Computed values

Calculations on L21 MnCo₂Ti with r²SCAN (remark: doubtful) yield a volume of 13 Å³ per atom.
With PET-MAD-S 1.6 (machine-learned potential), we obtain for LiYTe2 (R-3m) an elastic constant C44 of 14.38 GPa, a Poisson's ratio (Hill average) of 0.252, a longitudinal speed of sound in a polycrystal of 3.427 km/s, a transverse speed of sound in a polycrystal of 1.973 km/s and an elastic Debye temperature of 213.4 K.
Calculations on SrAg5 (P6/mmm) (-1.5% biaxial strain in the (11-20) plane) with GGA-PBEsol yield a lowest optical phonon at the zone centre (negative if imaginary) of 52.73 cm⁻¹.
With rigid-ion Morse (force field), we obtain for Sr₆ZrO₈ (No. 225) a shear modulus (Hill average) of 40.35 GPa, a Young's modulus (Hill average) of 101.7 GPa, an elastic constant C11 of 139.9 GPa, an elastic constant C12 of 36.23 GPa, an elastic constant C44 of 34.10 GPa and a Poisson's ratio (Hill average) of 0.261.
Calculations on MgZnGe2O6 (C2/c) with rMS-RPBEl yield a mean electron mass of 0.32 electron masses.
Calculations on caesium hexabromoniobate(V) (CsNbBr₆) (No. 166) (at the lattice parameters of CsNbCl₆) with DD-r2SCANH yield a calculated smallest direct gap of 2.563 eV.
With vdW-DF2, we obtain for HgGeF₆ (No. 148) (remark: without LO-TO splitting) a top optical phonon of 554 cm⁻¹.
Calculations on Hg4BiSb7 (P3m1) with r²SCAN yield a density of states within about 0.4 eV of the Fermi level of 0.298 states/eV per atom, a highest zone-centre vibration of the computed cell of 150.3 cm⁻¹ and an energy of mixing from HgSb2 and HgBi2 in the P-3m1 structure of 0.373 meV/atom.
Calculations on chalcopyrite silver indium ditelluride with DFT-LDA yield a calculated band gap of 0.0 eV. When it is measured, the band gap is 0.96 eV.
Calculations on Ga₃AlB₃N₇ (No. 160) (under 4 GPa pressure) with PET-OMAD-S (machine-learned potential) yield a volume of 9 Å³ per atom.
With optB86b-vdW, we obtain for Ca3CuSn2 (P4/mmm) (remark: doubtful: it includes the strain energy of another functional's geometry) an energy of formation of -0.5 eV per atom.
Calculations on In4GaP2Sb3 (R3m) (-1% biaxial strain in the (0001) plane) with r²SCAN yield a lowest optical phonon at the zone centre (negative if imaginary) of 27.89 cm⁻¹.